DFT results

PET-OMat-S+D3(BJ) (machine-learned potential) gives AsPSe3 (C2/m) (remark: doubtful: the cell and its end members may not have kept one structure) a ΔH_mix relative to P2Se3 (C2/m) and As2Se3 (C2/m) of 8.521 meV per atom. LDA predicts that Sb substituting for Sn in Cd2SnSiO6 (R3) (1 in 4) has a calculated max. energy gap near EF of 1.380 eV and a calculated HOMO-LUMO gap of 0.000 eV. PBEsol gives an Ag_Nb center in A15 niobium-germanium (on 1 of 24 sublattice sites) a density of states within about 0.4 eV of the Fermi energy of 0.889 states/eV per atom. r2SCAN gives Ag3ICl2Br6 (C2/m) an enthalpy of formation of -0.34 eV/atom. vdW-DF-cx predicts that a TiV2Ru(110) slab (F-43m) (10.6-Å-thick slab) has a work function Φ of 4.58 eV. HSE06 gives InAl3PSb3 (Pm) a lattice parameter along the a axis of 7.450 Å, a unit-cell parameter b of 4.291 Å, a length of lattice vector c of 7.492 Å, a crystal density of 4.352 g/cm3, a mean distance to the closest neighbouring atom of 2.554 Å and an average distance from P to its 4 nearest neighbors of 2.513 Å. revTPSS gives MgAg12Sn3 (P4/mmm) a density of states within about 0.4 eV of the Fermi energy of 0.310 states/eV per atom. SevenNet-0 (machine-learned potential) predicts that a neutral Al_As center (site 3 of 3) in InAl5As6 (P1) (pure-element reservoirs, 36-atom supercell) has a formation enthalpy of 2.00 eV. HSE06 predicts that the (101) surface of CaZn4Al2 (I4/mmm) (8.2 Å film) has a calculated electronic band gap of 0.00 eV. PBEsol predicts that a HgGeSe(010) slab (P2_1/m) (7.9-Å-thick slab) has a mean distance to the closest neighbouring atom of 2.695 Å, a film thickness t from the outermost nuclear positions of 6.601 Å and a shortest interatomic distance d_min of 2.586 Å. SOGGA gives a neutral O interstitial in La14InAl (P4/mmm) (32-atom cell, from the pure elements) (remark: doubtful: it includes the strain energy of another functional's geometry) a formation enthalpy of -5.52 eV. HSEsol gives a two-dimensional (2D) nanosheet of SnBr2 (tin(II) bromide) (P-3m1) (2-layer) a calculated electronic band gap of 2.73 eV. As measured, bulk SnBr2 (Pnma) has a band gap of 3.4 eV (powder, 300 K, diffuse reflectance). PBEsol predicts that an I_Se center (site 4 of 6) in TeSe3O (P1) (on 1 of 18 sublattice sites) (remark: doubtful: it relaxed to a cell whose proportions differ from the given one's by over 8%) has an energy of substitution of 0.32 eV. r2SCAN predicts that Ga3B15P16O2 (Cm) (near pair) has a shortest O···O pair distance d_min of 3.287 Å. r2SCAN gives V3GaO8 (P1) a lattice parameter along the a axis of 3.672 Å, a unit-cell parameter b of 6.240 Å and a length of lattice vector c of 6.421 Å. r2SCAN+D3(BJ) predicts that a Sc_Nb center in 1T-niobium diselenide (P-3m1) (25% Sc substitution) has a density of states within about 0.4 eV of the Fermi energy of 0.410 states/eV per atom. LDA predicts that a neutral Vac_Ga center (site 2 of 3) in Ga3BN2As2 (Cm) (32 atoms per supercell) has a density of states within about 0.4 eV of the Fermi energy of 0.189 states/eV per atom. PET-MAD-S 1.6 (machine-learned potential) gives a neutral Vac_Ag center in BaAgO2 (P4/mmm) (pure-element reservoirs, 32-atom supercell) a formation enthalpy of 0.82 eV. HISS predicts that the (100) surface of RbCaF3 (P4/mbm) (12.5 Å film) has an ionization potential (IP) of 9.59 eV. SevenNet-l3i5 (machine-learned potential) predicts that the (110) surface of Cs2TlMnCl6 (Fm-3m) (14.9 Å film) has a surface energy γ of 0.08 J m⁻². PBEsol predicts that a Cd2Hg3STe4(010) slab (Cm) (9.0-Å-thick slab) has a surface energy γ of 0.20 J m⁻². BLYP predicts that Li2ScSbS4 (P2/m) has an electron band mass of 0.93 m0. r2SCAN+rVV10 predicts that a neutral S_W center (site 2 of 3) in W3MoS2Te6 (Pmm2) (pure-element reservoirs, 48-atom supercell) has a formation enthalpy of 3.75 eV. v2-sregTM predicts that an I_S center (3-fold site) in Bi3S4 (R-3m) (on 1 of 16 sublattice sites) has a density of states within about 0.4 eV of the Fermi energy of 0.363 states/eV per atom. r2SCAN gives a neutral Cs vacancy in Cs2MoF6 (P-3m1) (27-atom cell, from the pure elements) a formation enthalpy of 3.71 eV. r2SCAN+rVV10 predicts that Mg12InSn3 (P4/mmm) has a density of states within about 0.4 eV of the Fermi energy of 0.324 states/eV per atom. r2SCAN+D4 gives a neutral S_Te center (site 2 of 5) in Cd5ZnSTe5 (P3m1) (pure-element reservoirs, 36-atom supercell) (remark: doubtful: it includes the strain energy of another functional's geometry) a formation enthalpy of -0.12 eV. DD-r2SCANH gives AgNCO (Cmcm) a calculated max. energy gap near EF of 4.264 eV and a calculated HOMO-LUMO gap of 4.264 eV. Measurements on it find an optical gap of 4.0 eV (optical). PET-OMat-S (machine-learned potential) predicts that KAlS2 (C2/c) has a volume per atom of 27.9 Å³ per atom. HSE06+D3(BJ) predicts that ZrS3 (zirconium trisulfide) (P2_1/m) has a calculated max. energy gap near EF of 1.992 eV and a calculated HOMO-LUMO gap of 1.992 eV. Measurements on it find an optical gap of 2.17 eV (monoclinic, single crystal, optical transmission). HSE06 gives a Mg2Y2Cu(100) slab (Ibam) (9.5-Å-thick slab) a calculated electronic band gap of 0.00 eV. r2SCAN gives Na3Ag2AuC6 (C2/m) an enthalpy of formation of 0.25 eV/atom.